Computed values

W₂MoO₉ (P4/mmm, No. 123) (at 2.5 GPa) was studied in DFT-PBE, where its volume equals 13.9 Å³/atom. Within DFT-PBEsol, PtAg2H2 (Immm) (+1.5% uniaxial strain along [010], other dimensions held) is found to have a mean distance to the nearest neighbour of 1.785 Å, a shortest distance from Pt to its first shell of neighbours of 1.682 Å and a longest distance from Pt to its first shell of neighbours of 1.682 Å. Within SevenNet-l3i5 (machine-learned potential), Ge5Si3 (P3m1) is found to have a volume of 22.5 Å³/atom. L12 Ni₃Si (on the lattice of Ni3Ge) was studied in DFT-PBEsol, where its mean Fermi velocity equals 1.612 10⁵ m/s and its largest spin moment on one atom equals 0.000 μB. ordered In₀.₅Ga₀.₂₅Al₀.₂₅As (Pmm2, No. 25) (-2.4% biaxial strain in the (100) plane) was studied in DFT-PBE, where its theoretical smallest direct gap equals 0.460 eV. Within DFT-PBEsol, AgPAsI (Pmm2, No. 25) is found to have a lattice constant a of 3.450 Å, a lattice constant b of 4.371 Å, a lattice constant c of 6.086 Å, a density of 6.163 g/cm³ and a mean distance to the nearest neighbour of 2.556 Å. Within PET-MAD-S 1.6+D3(BJ) (machine-learned potential), PbCd5S3Se3 (Cm) is found to have a formation energy of -0.73 eV/atom. CaPbSn₂O₆ (P4mm, No. 99) was studied in DFT-PBEsol (remark: doubtful), where its hole mass (harmonic mean over directions) equals 1.481 m_e. Within PBE0@PBE, hexagonal CsMgCl3 (P63/mmc) (+0.5% biaxial strain in the (0001) plane) is found to have a theoretical smallest direct gap of 7.177 eV. In experiments on unstrained CsMgCl3 (P63/mmc), the band gap is 8.5 eV. NaIrSi₃ (I4mm, No. 107) was studied in DFT-PBEsol, where its volume equals 16.7 Å³/atom. Within DFT-PBE, RuNbO₄ (Cmmm, No. 65) (remark: without LO-TO splitting) is found to have a highest zone-center phonon frequency of 662 cm-1. Within HSE03, SnSi5C6 (P3m1) (-2.4% biaxial strain in the (10-10) plane) is found to have a theoretical band gap of 1.01 eV.